First-principles data

rVV10 run on C6F4I2 in P2_1/c, #14, (001)-plane biaxial strain: -2% (remark: doubtful) finished: direction-averaged hole mass mh (harmonic mean) = 1.567 m_0
vdW-DF2 run on alpha-KrF2 in I4/mmm (remark: doubtful) finished: direction-averaged hole mass mh (harmonic mean) = 3.496 m_0
DFT (PBEsol) run on ordered CoSbSe0.25S0.75 in R3, #146, using the Ir4Sb4SeS3 cell parameters finished: direction-averaged hole mass mh (harmonic mean) = 0.563 m_0
SCAN run on MnWO4 in P2/c finished: direction-averaged hole mass mh (harmonic mean) = 0.997 m_0, highest spin moment of any atom = 4.473 Bohr magnetons [lab value: ordered moment = 4.6 μB (for Mn, at a low temperature, by neutron powder diffraction, on a polycrystal)]
rev-vdW-DF2 run on RuO4 in C2/c, #15, (100)-plane biaxial strain: -1% (remark: doubtful) finished: direction-averaged hole mass mh (harmonic mean) = 2.692 m_0
DFT-LDA run on 8H-SiC, (11-20)-plane biaxial strain: -1.6% finished: direction-averaged hole mass mh (harmonic mean) = 0.609 m_0, strain energy = 9.352 meV/atom, direction-averaged in-plane stress σip (positive for tension) = -9.334 GPa [lab value: unstrained SiC (6H, P63mc): hole mass = 1 m_e (single overall value)]
TASK run on GaTlZnSe2Te2 in C2, #5 finished: direction-averaged hole mass mh (harmonic mean) = 0.254 m_0
rev-vdW-DF2 run on montroydite (HgO) in Pnma, #62, (010)-plane biaxial strain: -1.6% (remark: doubtful) finished: direction-averaged hole mass mh (harmonic mean) = 1.208 m_0
MGGAC run on C5H6N2O5 in P-1, +2.4% biaxial strain in the (001) plane finished: direction-averaged hole mass mh (harmonic mean) = 2.228 m_0
DFT (r2SCAN) run on RbCl2 in I4/mmm, #139, +3% biaxial strain parallel to (110), zero out-of-plane strain (remark: doubtful: two programs disagree under PBEsol) finished: direction-averaged hole mass mh (harmonic mean) = 1.447 m_0
DFT (PBEsol) run on LuScLa2O6 in Pm, #6 (remark: doubtful) finished: direction-averaged hole mass mh (harmonic mean) = 2.535 m_0
PBEsol+D3(BJ) run on TlNa2PO4 in I-42m, #121 (remark: doubtful) finished: direction-averaged hole mass mh (harmonic mean) = 0.893 m_0
N12 run on CaSbSe3 in R-3, #148, using the CaSbS3 cell parameters finished: direction-averaged hole mass mh (harmonic mean) = 1.046 m_0
rev-vdW-DF2 run on Sc2CF2 in R-3m, +2.25% shear strain between [11-20] and [0001] (remark: doubtful) finished: direction-averaged hole mass mh (harmonic mean) = 1.069 m_0
DFT-LDA run on Li2TeI6 in R-3, #148 finished: direction-averaged hole mass mh (harmonic mean) = 1.052 m_0
r2SCAN+rVV10 run on C4H5BrClN3 in P-1, #2, +4.5% biaxial strain parallel to (001), zero out-of-plane strain (remark: doubtful) finished: direction-averaged hole mass mh (harmonic mean) = 2.336 m_0
hybrid DFT (HSE06) run on AgK4RbAs2 in R-3m, #166 (remark: doubtful) finished: direction-averaged hole mass mh (harmonic mean) = 0.961 m_0
MGGAC run on Lu2Hf2O7 in C2/m finished: direction-averaged hole mass mh (harmonic mean) = 1.797 m_0
TASK run on Ga2AgLiSe4 in I-4, #82 finished: direction-averaged hole mass mh (harmonic mean) = 0.654 m_0
DFT (PBEsol) run on MnS in P4_2/mnm, #136 finished: direction-averaged hole mass mh (harmonic mean) = 2.926 m_0, highest spin moment of any atom = 3.629 Bohr magnetons [lab value: MnS (α, Fm-3m): ordered moment = 5 μB (for Mn, low temperature, neutron diffraction)]
vdW-DF-cx run on Pb5GeO8 in P-1, #2, (001)-plane biaxial strain: -1% (remark: doubtful) finished: direction-averaged hole mass mh (harmonic mean) = 1.374 m_0
optB88-vdW run on Al2Sr2Te5 in P-3m1, #164, using the Ca2Al2Te5 cell parameters finished: direction-averaged hole mass mh (harmonic mean) = 0.462 m_0
DFT (r2SCAN) run on BaSiF6 in R-3, #148, using the SrSiF6 cell parameters (remark: doubtful) finished: direction-averaged hole mass mh (harmonic mean) = 3.197 m_0
r2SCAN+D3(BJ) run on C4H10S in P1, #1 finished: direction-averaged hole mass mh (harmonic mean) = 3.961 m_0
GLLB-SC run on corundum-type In2O3 in R-3c, +1.5% shear strain between [0001] and [1-100] (remark: doubtful) finished: direction-averaged hole mass mh (harmonic mean) = 1.540 m_0
GFN1-xTB (tight binding) run on Zr2S3Se in C2/m finished: direction-averaged hole mass mh (harmonic mean) = 0.637 m_0
DFT (PBEsol) run on Ti2ZrBaO7 in C2, #5 (remark: doubtful) finished: direction-averaged hole mass mh (harmonic mean) = 2.962 m_0
DFT (r2SCAN) run on GaZnNO in Pca2_1, #29, uniaxial strain ∥ [100]: +3%, transverse dimensions constant finished: direction-averaged hole mass mh (harmonic mean) = 0.451 m_0, strain energy = 8.971 meV/atom, stress along the uniaxial loading direction (positive for tension) = 8.218 GPa
rev-vdW-DF2 run on WSe2 in P-6m2, +3% biaxial strain in the (0001) plane finished: direction-averaged hole mass mh (harmonic mean) = 0.818 m_0, strain energy = 24.09 meV/atom, direction-averaged in-plane stress σip (positive for tension) = 5.845 GPa [lab value: WSe2 (monolayer, P63/mmc): hole mass = 0.45 m_e (monolayer, temperature dependence of Shubnikov-de Haas oscillation amplitude)]
DFT (PBEsol) run on Be3Zn3Se5Te in P3m1 finished: direction-averaged hole mass mh (harmonic mean) = 0.303 m_0, G_Hill = 33.66 GPa, isotropic Young's modulus in the Voigt–Reuss–Hill (VRH) scheme = 86.42 GPa, elastic modulus C11 = 110.8 GPa, elastic modulus C12 = 43.97 GPa
hybrid DFT (HSE06) run on BaSiH6 in Fm-3m, #225 (remark: doubtful) finished: direction-averaged hole mass mh (harmonic mean) = 0.715 m_0
rVV10 run on C10H10Br2CdN6O2 in P-1, #2 (remark: doubtful) finished: direction-averaged hole mass mh (harmonic mean) = 1.160 m_0